compound & symmetry & case & method & remark & result & expt. \\
\hline
orthorhombic As2 Cs1 Na1 Pt1 & #63 & - & HSE06 hybrid DFT & - & lattice parameter a 6.935 Å; lattice parameter b 12.71 Å; c 6.336 Å; mass density 5.954 g cm⁻³; average distance from each atom to its closest neighbor 2.784 Å; separation of the closest pair of atoms 2.411 Å & - \\
trigonal ordered BeZn$_{2}$S$_{0.5}$Se$_{2.5}$ & #156 & neutral V$_{S}$ defect, pure-element reservoirs, 48-atom supercell & r2SCAN meta-GGA & - & E$_{form}$ 4.33 eV & - \\
tetragonal Hf4 N5 Nb1 & #87 & (001) surface plane, thickness t = 6.7 Å & SevenNet-l3i5 (machine-learned potential) & - & surface energy per unit area 1.36 J m-2 & - \\
tetragonal ordered Mg$_{2}$Si$_{0.5}$Ge$_{0.5}$ & #123 & - & r2SCAN meta-GGA & - & shear modulus (VRH average) 50.86 GPa; Young's modulus (Voigt–Reuss–Hill average) 118.0 GPa; energy relative to the composition-weighted average of Mg$_{2}$Ge and Mg$_{2}$Si in their Fm$\bar{3}$m forms -0.059 meV per atom; Poisson's ratio (Voigt–Reuss–Hill average) 0.160; polycrystalline longitudinal sound velocity 6.983 km s⁻¹; S-wave velocity of the polycrystalline material 4.441 km s⁻¹ & - \\
rhombohedral Mn3 Si1 & #166 & - & HSE06 hybrid DFT & - & near-Fermi-level density of states (DOS, window half-width ≈ 0.4 eV) 0.583 states/eV per atom; spin polarisation in the vicinity of the Fermi level -52.83 %; largest local magnetic moment (spin contribution) 4.292 Bohr magnetons & Mn3 Si1 (DO3, Fm-3m): ordered moment 1.7 μB (for Mn, B site, neutron diffraction) \\
TiNbCo8Cu2 & Cm & - & DFT (PBEsol) & - & near-Fermi-level density of states (DOS, window half-width ≈ 0.4 eV) 1.364 states/eV per atom; spin polarisation in the vicinity of the Fermi level -36.71 %; largest local magnetic moment (spin contribution) 1.334 Bohr magnetons & - \\
tetragonal Al1 La1 Zn3 & #107 & (100) surface plane, thickness t = 6.5 Å & r2SCAN meta-GGA & - & surface energy per unit area 1.24 J m-2 & - \\
cubic Mg2 Si1 & #225 & Se$_{Si}$ defect, 1 out of 16 & MS-PBEl & doubtful: it includes the strain energy of another functional's geometry & energy of substitution -0.79 eV & - \\
TaSn2 & I4/mcm & neutral Ta-on-Sn antisite, 24-atom cell, Sn-rich & r2SCAN+rVV10 & - & E$_{form}$ 1.17 eV & - \\
Ba2AgO2F & R-3m & - & r2SCAN meta-GGA & - & shear modulus (VRH average) 12.94 GPa; Young's modulus (Voigt–Reuss–Hill average) 35.75 GPa; c$_{11}$ 79.72 GPa; c$_{12}$ 50.57 GPa; c$_{13}$ 39.72 GPa; c$_{33}$ 52.39 GPa & - \\
cubic Al5 S8 & #216 & C$_{S}$ defect (3-fold site), 1 out of 32 & DFT (PBEsol) & - & energy of substitution 1.55 eV & - \\
tetragonal Ir3 V2 Zn1 & #123 & Al$_{Zn}$ defect, 1 out of 4 & r2SCAN meta-GGA & - & energy of substitution -1.28 eV & - \\
L12 NbRh$_{3}$ & - & - & r2SCAN+SOC & - & ΔH$_{f}$ -0.57 eV/atom & - \\
Pd5InSe & P4/mmm & Te substituting for Se, 1 in 4 & r2SCAN+SOC & - & near-Fermi-level density of states (DOS, window half-width ≈ 0.4 eV) 0.401 states/eV per atom & - \\
wurtz-stannite Cu$_{2}$CdSnS$_{4}$ & - & Hg$_{Cd}$ defect, 1 out of 4 & evGW0@r2SCAN & - & calculated widest band gap in the vicinity of the Fermi level 0.207 eV; calculated gap between the highest occupied and lowest unoccupied levels 0.207 eV & undoped Cu2CdSnS4 (tetragonal, I-42m): band gap 1.39 eV \\
rhombohedral Hf2 In1 N1 & #160 & - & DFT (PBEsol) & - & ΔH$_{f}$ -1.12 eV/atom & - \\
orthorhombic Ag2 Fe1 S4 Sn1 & #42 & - & r2SCAN meta-GGA & - & largest local magnetic moment (spin contribution) 3.283 Bohr magnetons & - \\
orthorhombic Al1 Ni5 & #59 & - & DFT-LDA & - & net magnetization 0.14 Bohr magnetons per atom & - \\
orthorhombic Ba1 F8 Mo2 & #71 & - & HSEsol & not the ground state & net magnetization 0.55 Bohr magnetons per atom & - \\
NdSeF & P4/nmm & neutral Nd vacancy, 24-atom cell, from the pure elements & MACE-MPA-0 (machine-learned potential) & - & E$_{form}$ 6.32 eV & - \\
monoclinic As1 Bi1 Ru1 & #14 & (010) surface plane, thickness t = 12.9 Å & SG4 & - & near-Fermi-level density of states (DOS, window half-width ≈ 0.2 eV) 0.537 states/eV per atom & - \\
In2 La6 N1 & - & (111) thin film, ~12 Å thick, indexed on the ordered crystal's axes, outermost In replaced by Fe & r2SCAN meta-GGA & - & net magnetization 0.17 Bohr magnetons per atom & - \\
tetragonal Co1 Cu2 O2 S2 Sr2 & #139 & - & DFT (PBEsol) & - & near-Fermi-level density of states (DOS, window half-width ≈ 0.4 eV) 0.384 states/eV per atom; spin polarisation in the vicinity of the Fermi level -64.66 %; largest local magnetic moment (spin contribution) 1.741 Bohr magnetons & ordered moment 3.81 μB (for Co, powder neutron diffraction) \\
FePd4CoPt3 & Cm & - & DFT (PBEsol) & - & avg. distance from Pt to its 12 NNs 2.731 Å; avg. distance from Co to its 12 NNs 2.681 Å & - \\